Simulation summary

## triclinic C34H42N6NiS4 [P-1], at 0.5 GPa
r²SCAN+D3(BJ) results
cell volume per atom: 10 Å^3/atom
lab value: C34H42N6NiS4 (P-1) at ambient pressure: volume = 10.96 Å³/atom (296 K, diffraction)

## cubic RuPdSb [F-43m]
DFT (PBEsol) results
lowest optical-branch frequency at the BZ center (negative for an imaginary mode): 186.8 cm^-1

## LaTiTaO6 [P-31c]
HSE06 hybrid DFT results
theoretical minimum direct band gap: 5.322 eV

## stibnite Sb2S3 [Pnma], -1.5% uniaxial strain along [001]
rev-vdW-DF2 results
cell volume per atom: 24 Å^3/atom
lab value: unstrained Sb2S3 (Pnma): volume = 24.37 Å³/atom (diffraction)